formula; symmetry; theory; result; experiment
cobaltite (cobalt sulfarsenide); -; DFT (r2SCAN); volume per atom 14.3 Å³ per atom; volume 14.51 Å³/atom (diffraction)
NdCu3Ga4O12; Im-3; r²SCAN+U (on a learned potential's structures, which DFT didn't relax again where its forces were small, with any size correction from that potential's own relaxations); migration energy for vacancy-mediated O diffusion along the most favorable pathway 1.05 eV; -
lithium zirconium nitride (Li2ZrN2); #164; the study of doping limits (r²SCAN+rVV10, against HSE06's band edges); E_CBM − E_pin for n-type doping 0.03 eV; -
(101)-oriented keatite silica surface; -; band alignment in G0W0 (on r²SCAN's bands); "G₀W₀ ionization energy (IE) of the lowest-energy facet 10.87 eV; one-shot GW electron affinity at the most stable facet 1.33 eV"; "SiO2 (amorphous): ionisation energy 9.4 eV; SiO2 (phase not stated): electron affinity 0.9 eV"
Ca2Nb2O7; Fd-3m; hybrid DFT (HSE06); "calculated Eg (direct) 2.93 eV; calculated band gap including spin-orbit coupling 2.92 eV"; Ca2Nb2O7 (phase not stated): band gap 4.3 eV (powder)
(110)-oriented In2SnSe surface; #122; r²SCAN+rVV10; surface energy 0.49 J/m²; -
wurtzite boron phosphide; -; hybrid DFT (HSE06); "calculated Eg (direct) 3.62 eV; crystallographic density Dx 3.00 g/cc; decomposition energy (negative if stable) 13 meV per atom"; "BP (F-43m): smallest direct gap 4.25 eV (film, photo- and electroreflectance); BP (cubic, F-43m): density 2.97 g/cm³"
monoclinic hafnium tetrafluoride; -; DFT (r2SCAN); "self-trapped hole level depth 4.36 eV; stabilisation energy of the self-trapped hole relative to the delocalised hole 1.73 eV"; -